Pd3Pb2Se2 (space group R-3m) by GGA-PBEsol => density of states within about 0.2 eV of the Fermi energy 0.442 states/eV per atom
orthorhombic SnSi$_{3}$O$_{8}$ (space group #65), +2.4% uniaxial strain along [100] by rigid-ion Morse (force field) => energy difference ΔE with respect to the unstrained lattice 5.327 meV atom⁻¹, σ (uniaxial, tension positive) 7.531 GPa
cubic Er (space group #225) by GGA-PBEsol => C$_{44}$ 24.27 GPa, largest single-site spin moment (m$_{max}$) 2.337 μ_B [lab value: Er (hcp, P63/mmc): ordered moment = 9 μB (for Er, neutron diffraction)]
monoclinic CSi$_{2}$ (space group #8) by PET-MAD-S 1.6 (machine-learned potential) => mean atomic volume 13 Å3/atom
wurtzite GaN (space group #186) by DFT-LDA => lowest zone-center optical phonon frequency (negative if imaginary) 139.9 1/cm
MgO (space group F-43m), on the lattice of ZnO by GGA-PBEsol (remark: without LO-TO splitting) => ω$_{max}$(Γ) 507 1/cm [lab value: unstrained MgO (rocksalt, Fm-3m): highest zone-centre phonon = 401 cm⁻¹ (powder, IR absorption)]
trigonal CoPt$_{2}$Ni (space group #156) by r²SCAN => lattice parameter along the a axis 2.684 Å, c lattice constant 8.602 Å, calculated density 15.72 g/cm3, average nearest-neighbor distance 2.522 Å
Ga8N5P3 (space group P3m1) by PET-OMat-S (machine-learned potential) => mean atomic volume 15 Å3/atom
defect chalcopyrite ZnGa2Se4 (space group I-4) by GGA-PBE => average electron effective mass 0.13 m_e
orthorhombic Hf$_{2}$ZrSnO$_{8}$ (space group #25) by SevenNet-0 (machine-learned potential) => mean atomic volume 12 Å3/atom
tetragonal Hf$_{2}$GeSiTe$_{2}$ (space group #115), +3% biaxial strain in the (001) plane by GGA-PBEsol => density of states within about 0.2 eV of the Fermi energy 0.219 states/eV per atom, mean in-plane normal stress in the tension-positive convention 1.009 GPa
trigonal SnSi$_{3}$C$_{2}$Ge$_{2}$ (space group #156), +2% biaxial strain in the (0001) plane by GFN1-xTB (tight binding) => calculated band-gap energy 0.0 eV
TiSiC2 (space group P3m1) by revPBE => average electron effective mass 0.93 m_e
Sb₂SSeTe (space group R3m) by PBE+D3(BJ) => lattice parameter along the a axis 4.058 Å, c lattice constant 28.21 Å, calculated density 5.971 g/cm3, average nearest-neighbor distance 2.856 Å, shortest S–neighbor distance in the first coordination shell 2.712 Å, maximum first-shell bond length around sulfur 2.712 Å
trigonal Hg$_{2}$Cd$_{2}$S$_{3}$Se (space group #156), -1.5% biaxial strain in the (11-20) plane by Stillinger-Weber (force field) => energy difference ΔE with respect to the unstrained lattice 4.126 meV atom⁻¹, mean in-plane normal stress in the tension-positive convention -1.736 GPa
rhombohedral Al$_{2}$PAs (space group #160) by GGA-PBEsol => calculated band-gap energy 1.3 eV
cubic Ba$_{2}$ZrTiO$_{6}$ (space group #225), started as R3m by GGA-PBEsol => mean atomic volume 14 Å3/atom
monoclinic InAl$_{5}$N$_{6}$ (space group #8), +2.4% biaxial strain in the (100) plane, other dimensions held by GGA-PBEsol (remark: doubtful) => direction-averaged hole mass m$_{h}$ (harmonic mean) 0.943 m_e
C3Ge3Si4 (space group Imm2) by GFN1-xTB (tight binding) => mean atomic volume 16 Å3/atom
Te (space group C2/m) by GGA-PBE (remark: doubtful: the k-mesh, or the interpolation on it, may be too coarse) => density of states within about 0.2 eV of the Fermi energy 0.438 states/eV per atom, ⟨v$_{F}$⟩ 7.267 10⁵ m/s
rutile TiO$_{2}$ (space group #136), -0.75% biaxial strain in the (001) plane by r²SCAN => direction-averaged hole mass m$_{h}$ (harmonic mean) 2.203 m_e, energy difference ΔE with respect to the unstrained lattice 1.424 meV atom⁻¹, mean in-plane normal stress in the tension-positive convention -2.961 GPa [lab value: unstrained TiO2 (anatase, I41/amd): hole mass = 0.8 m_e (298 K)]
tetragonal Ti$_{2}$Sn$_{3}$O$_{10}$ (space group #136) by MACE-MPA-0 (machine-learned potential) => mean atomic volume 12 Å3/atom
Mg10GeBi (space group C2), at 1.5 GPa by r2SCAN+D3(BJ) => density of states within about 0.4 eV of the Fermi energy 0.412 states/eV per atom
rhombohedral Sn$_{4}$S$_{7}$Se (space group #160), +1.5% uniaxial strain along [1-100], other dimensions held by PET-MAD-S 1.6 (machine-learned potential) => energy difference ΔE with respect to the unstrained lattice 1.463 meV atom⁻¹, σ (uniaxial, tension positive) 1.263 GPa
trigonal SrCd$_{2}$As$_{2}$ (space group #164) by r²SCAN => lowest zone-center optical phonon frequency (negative if imaginary) 61.57 1/cm
trigonal RuCo$_{2}$Ni (space group #156) by GGA-PBEsol => density of states within about 0.2 eV of the Fermi energy 1.173 states/eV per atom, ⟨v$_{F}$⟩ 2.820 10⁵ m/s, spin polarisation of the electronic states near the Fermi level -28.81 %, largest single-site spin moment (m$_{max}$) 1.650 μ_B, ħω_p (directional average) 5.652 eV, ħω_p,ab 6.060 eV
hexagonal MnFeSi (space group #194) by GGA-PBEsol => mean atomic volume 11 Å3/atom
orthorhombic HfNbN$_{2}$ (space group #74), at 5 GPa by GGA-PBEsol => mean atomic volume 11 Å3/atom
GeSb$_{2}$SeTe$_{3}$, 2D form by r²SCAN (remark: doubtful) => electron affinity (EA) 4.8 eV
monoclinic TiNbVN$_{3}$ (space group #5) by GGA-PBEsol => density of states within about 0.4 eV of the Fermi energy 0.578 states/eV per atom, spin polarisation of the electronic states near the Fermi level 6.10 %, largest single-site spin moment (m$_{max}$) 0.336 μ_B
orthorhombic Ta$_{2}$NbSi$_{6}$ (space group #21), +1.6% biaxial strain in the (100) plane by GGA-PBE => lattice parameter along the a axis 4.779 Å, b-axis lattice constant 8.469 Å, c lattice constant 6.712 Å, calculated density 7.621 g/cm3, average nearest-neighbor distance 2.620 Å, shortest Si–neighbor distance in the first coordination shell 2.604 Å
orthorhombic SrCaPI (space group #25), at 4.5 GPa by HSE => calculated band-gap energy 1.6 eV